First-principles data

Formula, Symmetry, Case, measured, Method, Remark, Result
cesium tin mercury bromide Cs2SnHgBr6, "R-3, #148", "(10-10) surface, 9.2 Å thick film", -, HISS, "doubtful: the cells may differ in a second way, such as a distortion that only some of them made, so their differences needn't come from the stated change", calculated minimum vertical band gap 3.480 eV
potassium aluminum niobium oxide KAl2NbO6, "C2/c, #15", "(001) surface, 8.5 Å thick film", -, HISS+SOC, -, calculated minimum vertical band gap 5.079 eV
Pb4SnSSe4, I4/m, "(100) surface, 9.5 Å film", -, hybrid DFT (HSE06), -, calculated minimum vertical band gap 1.430 eV
lanthanum yttrium arsenide LaY4As5, "C2/m, #12", "(100) surface, 11.9 Å thick film", -, hybrid DFT (HSE06), -, calculated minimum vertical band gap 0.714 eV
Ag2SbF8, C2/m, "(001) surface, 8.8 Å film", -, DFT-PBEsol, doubtful: the gap is so narrow that the bands may be crossed or inverted, calculated minimum vertical band gap 0.123 eV
CaO3, -, "(010) film, about 9 Å thick, with Se for the outermost O", -, DFT (r2SCAN), -, calculated minimum vertical band gap 2.259 eV
MgZn2N2, P-3m1, "(11-20) surface, 6.6 Å film", -, DFT-PBEsol, -, calculated minimum vertical band gap 0.864 eV
Pt3Se4Te2, "Cm, #8", "atomically thin sheet, 1 monolayer", -, HISS+SOC, -, calculated minimum vertical band gap 1.650 eV
calcium molybdenum oxide Ca2MoO5, "C2, #5", -, -, DFT-PBEsol, -, calculated minimum vertical band gap 3.070 eV
indium tin molybdenum oxide In2SnMoO8, "Cmmm, #65", "(010) surface, 10.4 Å thick film", -, HSE12, -, calculated minimum vertical band gap 2.729 eV
Pt3TeS5, "Cm, #8", "atomically thin sheet, 1 monolayer", -, HSE06+D3(BJ), -, calculated minimum vertical band gap 1.942 eV
Rb2CdF2Cl2, -, "(100) film, about 9 Å thick (on the ordered crystal's own axes), with Hg for the outermost Cd", -, HSE12s, -, calculated minimum vertical band gap 5.298 eV
Cu2HgGeSSe3, "Cm, #8", -, -, hybrid DFT (HSE06), -, calculated minimum vertical band gap 0.627 eV; directionally averaged hole effective mass (harmonic mean) 0.234 m_e
LaBrI2(001) surface, "P2_1/m, #11", 15.0 Å thick film, -, hybrid DFT (HSE06), -, calculated minimum vertical band gap 3.736 eV
Sb6S4Te5, "C2/m, #12", "atomically thin sheet, 1 monolayer", -, HSE06+D3, -, calculated minimum vertical band gap 1.200 eV
calcium dioxide, -, "slab model of the (001) surface, approx. thickness 14 Å, Sr instead of the outermost Ca", -, DFT (LDA), -, calculated minimum vertical band gap 1.596 eV
cesium potassium bromide CsK2Br3, "Immm, #71", "(010) surface, 6.9 Å thick film", -, DFT-PBEsol, -, calculated minimum vertical band gap 4.380 eV
AlB2N2P, "I-4m2, #119", -, -, hybrid DFT (HSE06), -, calculated minimum vertical band gap 2.336 eV
potassium indium bromide K3InBr4, "I4/mmm, #139", -, -, DFT (r2SCAN), -, calculated minimum vertical band gap 2.736 eV
ytterbium cerium selenide YbCeSe3, "Cmcm, #63", "(110) surface, 7.6 Å thick film", -, hybrid DFT (HSE06), -, calculated minimum vertical band gap 0.505 eV
β2-Na2ThF6(10-10) surface, -, 15.6 Å thick film, -, r²SCAN+SOC, -, calculated minimum vertical band gap 7.227 eV
low quartz (silicon(IV) oxide), -, -, "SiO2 (P42/mnm): optical gap 8.75 eV (single crystal, 290 K, optical absorption threshold)", DFT (r2SCAN), -, calculated minimum vertical band gap 6.876 eV
rhombohedral barium bismuth oxide(11-20) surface, -, 6.2 Å thick film, -, hybrid DFT (HSE06), -, calculated minimum vertical band gap 2.309 eV
SrYAuSe3, P21/m, "(010) surface, 4.1 Å film", -, HSE12, -, calculated minimum vertical band gap 2.528 eV